First-principles data

[HSE06@PBE] CdZn3Se4 [Pmm2]: computed smallest valence-to-conduction band gap at the same k-point = 1.774 eV [experimental value: CdZn3Se4 (alloy, F-43m): band gap 2.46 eV (film, 15 K, photoluminescence)]